DFT results

According to SevenNet-l3i5 (machine-learned potential), bcc chromium has a cell volume per atom of 11.6 Å3/atom. Experimentally, it has a volume of 11.99 Å³/atom (diffraction).
At the DFT-PBEsol level, RuPd2Ni3Si3 in Amm2 (+1.5% biaxial strain in the (001) plane) shows a cell volume per atom of 12.4 Å3/atom.
According to MACE-MPA-0 (machine-learned potential), SrIn2P2 in P63/mmc (-3% uniaxial strain along [0001]) has a cell volume per atom of 26.5 Å3/atom. In the lab, unstrained SrIn2P2 (P63/mmc) shows a volume of 25.86 Å³/atom (90 K, diffraction).
According to SevenNet-l3i5+D3(BJ) (machine-learned potential), aluminate sodalite Ca4Al6O12S has a cell volume per atom of 16.0 Å3/atom.
At the DFT-r2SCAN level, L12 MnNi3 in Pm-3m shows a cell volume per atom of 11.2 Å3/atom. In experiments on it, the volume is 11.60 Å³/atom (diffraction).
At the MACE-MPA-0 (machine-learned potential) level, ordered Mg0.5Zn0.5O in P3m1 (under biaxial strain of +0.5% in the (0001) plane) shows a cell volume per atom of 12.3 Å3/atom.
At the DFT (LDA) level, Ti2IrPtSi4 in Pm (under biaxial strain of -1.5% in the (100) plane) shows a cell volume per atom of 13.6 Å3/atom.
According to DFT-PBEsol, HfZr2N3 in P-6m2 has a cell volume per atom of 11.6 Å3/atom.